DFT results

Q: What does r2SCAN give for monoclinic Sn2Ge2SeTe3 (space group Cm) (-1.6% uniaxial strain along [001]) (remark: doubtful)?
A: The mh* (harmonic average over directions) is 0.110 m₀.

Task: estimate the MACE-MPA-0+D3(BJ) (machine-learned potential) result for monoclinic Ga8Se7S (space group Cm).
Answer: VRH shear modulus G 20.74 GPa, E_VRH 52.28 GPa and polycrystalline Poisson's ratio ν (Hill average) 0.260

Q: What does LDA give for NiSnV2O8 (space group C2/m)?
A: The max. atomic spin moment ms is 1.511 μB.

Task: estimate the PBEsol result for monoclinic La2TaSbO8 (space group Cm) (+2% biaxial strain in the (010) plane, other dimensions held).
Answer: average electron effective mass 1.45 m₀

Task: estimate the PET-OMat-S (machine-learned potential) result for tetragonal Pb2FeNbO6 (space group P4/mmm) (+1.5% biaxial strain in the (100) plane).
Answer: strain-induced change in total energy 5.267 meV per atom and avg. in-plane stress (+ = tension) 4.078 GPa

Q: What does PBEsol give for body-centered tetragonal ZnO (+3% biaxial strain in the (001) plane)?
A: The computed band gap Eg is 0.55 eV.
Experiment gives unstrained ZnO (hexagonal, P63mc) a band gap of 3.3 eV.

Q: What does PBE+D3(BJ) give for orthorhombic WO3 (space group Ama2) (on the lattice of CrO3)?
A: The static εr is 6.2.
In experiments on unstrained WO3 (P21/c), the static permittivity is 300.

Q: What does PBEsol give for monoclinic InNbO2Te2 (space group P21) (+2% uniaxial strain along [001])?
A: The volume per atom is 20.8 Å³ per atom.

Q: What does HSE03 give for rhombohedral Zn3GeO4 (space group R3m) (+1.5% biaxial strain in the (0001) plane)?
A: The computed band gap Eg is 0.99 eV.

Task: estimate the PBE+D3(BJ) result for trigonal Mo4SSe5Te2 (space group P3m1) (+1.6% biaxial strain in the (0001) plane, other dimensions held) (remark: doubtful: the gap is so narrow that the bands may be inverted).
Answer: mh* (harmonic average over directions) 0.879 m₀

Task: estimate the rev-vdW-DF2 result for Sc2Ge2Te5 (space group P-3m1) (+1.2% biaxial strain in the (0001) plane).
Answer: strain-induced change in total energy 1.988 meV per atom and avg. in-plane stress (+ = tension) 0.954 GPa

Q: What does LDA give for cubic InF3 (space group Pm-3m) (-1.2% biaxial strain in the (001) plane)?
A: The volume per atom is 17.0 Å³ per atom.
In the lab, unstrained InF3 (R-3c) shows a volume of 15.19 Å³/atom (diffraction).

Task: estimate the PBEsol result for Ca2MgH4As2O10 (space group P-1).
Answer: mh* (harmonic average over directions) 3.175 m₀

Task: estimate the PET-OMat-S (machine-learned potential) result for D019 MoIr3.
Answer: ΔEf -0.36 eV per atom

Task: estimate the PBEsol result for rhombohedral In3AlSb4 (space group R3m) (+3% biaxial strain in the (0001) plane).
Answer: strain along the (0001) plane normal -1.717 %

Task: estimate the LDA result for PbZn2SeTe2 (space group Imm2).
Answer: ΔEf -0.21 eV per atom

Q: What does PBE give for monoclinic Ag3Cu3Sn2 (space group Pm) (+2% biaxial strain in the (100) plane, other dimensions held)?
A: The N(E) within ~0.2 eV of EF is 0.298 states/eV per atom, the strain-induced change in total energy is 7.523 meV per atom and the avg. in-plane stress (+ = tension) is 3.491 GPa.

Q: What does PBE give for tetragonal MgZn3O4 (space group I-42m) (-1.5% biaxial strain in the (100) plane)?
A: The strain-induced change in total energy is 1.926 meV per atom and the avg. in-plane stress (+ = tension) is -1.612 GPa.

Task: estimate the PBEsol result for beta-Si3N4 (space group P63/m) (-1.5% uniaxial strain along [0001]).
Answer: unit cell dimension a 7.648 Å, lattice parameter c 2.867 Å, crystal density 3.207 g/cm3, nearest-neighbor distance averaged over all atoms 1.730 Å, minimum distance from Si to its nearest neighbors 1.730 Å and maximum first-shell bond length around silicon 1.740 Å
When unstrained Si3N4 (β, P63/m) is measured, a = 7.595, c = 2.902 Å (X-ray diffraction) and the density is 3200 kg/m³, or 3.2 g/cm³.

Q: What does AM05+SOC give for cubic Si (space group Pm-3m)?
A: The computed band gap Eg is 0.00 eV.
When Si (phase not stated) is measured, the band gap is 1.12 eV (298 K, indirect, bulk).

Task: estimate the PBEsol result for orthorhombic GeSi3 (space group Fmm2) (remark: without LO-TO splitting).
Answer: highest optical phonon frequency at Γ 500 cm-1
As measured, Si0.75Ge0.25 (diamond-type random alloy, Fd-3m) has a highest zone-centre phonon of 502 cm⁻¹ (film, 300 K, Raman scattering).

Task: estimate the PBE result for HfTi2N3 (space group C2/c).
Answer: ΔEf -1.72 eV per atom

Task: estimate the LDA result for CdZn4S5 (space group I-4m2).
Answer: mh* (harmonic average over directions) 0.343 m₀

Q: What does r2SCAN give for rhombohedral Rb2VTe3O12 (space group R-3m)?
A: The max. atomic spin moment ms is 0.900 μB.

Q: What does SCAN give for hexagonal Hg6PSb (space group P-6m2)?
A: The N(E) within ~0.2 eV of EF is 0.457 states/eV per atom.

Q: What does PET-OMat-S (machine-learned potential) give for monoclinic Au3AgSn4 (space group P2/m) (remark: without LO-TO splitting)?
A: The highest optical phonon frequency at Γ is 177 cm-1.

Task: estimate the MACE-MPA-0+D3(BJ) (machine-learned potential) result for tetragonal B3P2As (space group I-4m2).
Answer: volume per atom 12.0 Å³ per atom

Task: estimate the GW (G0W0@PBE) result for tetragonal ScAlN2 (space group P4/mmm).
Answer: computed minimum direct energy gap 1.808 eV

Task: estimate the MACE-MPA-0+D3(BJ) (machine-learned potential) result for K2LaScTe4 (space group C2/m).
Answer: volume per atom 34.4 Å³ per atom

Q: What does LDA give for 1T-TiSe2 (space group P-3m1) (-2.4% biaxial strain in the (0001) plane)?
A: The N(E) within ~0.2 eV of EF is 0.345 states/eV per atom, the average electron speed at the Fermi level is 4.673 10⁵ m/s, the strain-induced change in total energy is 10.80 meV per atom and the avg. in-plane stress (+ = tension) is -3.733 GPa.

Task: estimate the PBEsol result for tetragonal CuInO2 (space group P4mm) (at 12 GPa).
Answer: unit cell dimension a 3.871 Å, crystal density 8.047 g/cm3, nearest-neighbor distance averaged over all atoms 2.056 Å, minimum distance from Cu to its nearest neighbors 1.935 Å and maximum first-shell bond length around copper 1.935 Å

Q: What does PBE give for cubic NaLaSn2O6 (space group Fm-3m) (remark: doubtful)?
A: The mh* (harmonic average over directions) is 1.241 m₀.